Simulation summary

According to DFT-HSE06, Cs2SiS3 (C2/m) has a calculated bandgap energy of 4.1 eV. According to PET-OMat-S (machine-learned potential), Fe4IrMnSi2 (#115) has an E_f of -0.3 eV atom⁻¹. At the rev-vdW-DF2 level, SbTeSe4 (#15) (biaxially strained by +1.5% in the (001) plane) shows a DOS near E_F (about ±0.4 eV) of 0.393 states/eV per atom, an E(ε) − E(0) of 2.792 meV atom⁻¹ and a mean biaxial stress (tension positive) of 1.133 GPa. At the DFT-PBEsol level, W2Co2Ni3 (#65) (all spins aligned parallel) shows a DOS near E_F (about ±0.4 eV) of 1.117 states/eV per atom, a spin polarisation of the electronic states near the Fermi level of -17.22 % and a maximum local spin moment of 1.389 μB. According to DFT-r2SCAN, PdIn5 (#123) ([110] axis strained uniaxially by -1.5%) has a calculated bandgap energy of 0.0 eV. At the DFT (LDA) level, Cd3S2Te (#8) (P1 ordering) (remark: doubtful: it includes the strain energy of another functional's geometry) shows an energy relative to the Imm2 ordering of 16.08 meV atom⁻¹. At the DFT-PBEsol level, CdZn2BiSb (#164) shows a DOS near E_F (about ±0.2 eV) of 0.338 states/eV per atom. According to r2SCAN+rVV10, ZrHfSnSe6 (#156) has an average volume per atom of 26 Å³/atom. According to PET-OMat-S (machine-learned potential), Nb6Fe7 (#166) has an average volume per atom of 14 Å³/atom. At the HSE12 level, α-KTe (under an applied pressure of 0.5 GPa) (remark: doubtful: differences from other cells or methods may come from unequal k-meshes, smearings or other settings) shows a calculated bandgap energy of 1.1 eV. According to HISS, K2Li2HfS4 (C2/m) (on the lattice of K2Li2HfSe4) has a calculated smallest direct gap of 3.155 eV, a Voigt–Reuss–Hill shear modulus of 14.23 GPa, an E_VRH of 34.45 GPa, a ν_H of 0.210, a longitudinal sound speed in the polycrystalline material of 3.574 km s⁻¹ and a v_t (polycrystal) of 2.164 km s⁻¹. At the rev-vdW-DF2 level, LiNCO (#6) shows a mean bond length between the Li site and its 2 nearest neighbours of 2.104 angstrom. According to PET-OMat-S (machine-learned potential), LiZrCoPb (#93) has a highest Γ-point phonon frequency of the simulation cell of 410.0 cm-1 and an energy relative to the F-43m ordering of 145.0 meV atom⁻¹. At the WC level, Ce2CoNiN (#123) shows a DOS near E_F (about ±0.2 eV) of 2.062 states/eV per atom, a spin polarisation of the electronic states near the Fermi level of 3.85 % and a maximum local spin moment of 0.525 μB. Experiment gives CO2 (Pa-3) at ambient pressure a volume of 14.82 Å³/atom (150 K, diffraction). At the rVV10 level, CO2 (#136) (under an applied pressure of 1 GPa) shows an average volume per atom of 13 Å³/atom. At the EAM (force field) level, Ag2NiAu9 (C2/m) shows a Voigt–Reuss–Hill shear modulus of 33.29 GPa, an E_VRH of 93.40 GPa, a ν_H of 0.403, a longitudinal sound speed in the polycrystalline material of 3.441 km s⁻¹, a v_t (polycrystal) of 1.389 km s⁻¹ and a Debye temperature from elastic constants of 184.3 K. At the PET-OMat-S (machine-learned potential) level, Sn4Hg4Te3Se5 (#35) (remark: doubtful: it includes the strain energy of another functional's geometry) shows an E_f of -0.2 eV atom⁻¹. At the DFT-r2SCAN level, Sn2Pb7Si (#8) shows an E_f of 0.2 eV atom⁻¹. At the evGW0@r2SCAN level, Ca5MgTe5S (#8) (biaxially strained by +0.75% in the (100) plane) shows a calculated bandgap energy of 3.2 eV. At the DFT-PBEsol level, Zn3In2Se6 (R3) shows an average volume per atom of 25 Å³/atom. According to PBEsol+SOC, CsRbMgCrH6 (#156) (AFM stacking of FM (10-10) layers) has a magnetic moment per atom of 0.0 μB per atom. As measured, unstrained Ni3Se4 (C2/m) has a volume of 16.79 Å³/atom (diffraction). According to PET-OMat-S (machine-learned potential), Ni3Se4 (#227) (biaxially strained by +1.5% in the (001) plane) has an average volume per atom of 18 Å³/atom. According to DFT-PBEsol, AlRu7 (#225) has an average volume per atom of 13 Å³/atom. At the DFT-r2SCAN level, Pd5Ni4 (#71) shows a distance from Pd to its farthest first-shell neighbor of 2.777 angstrom.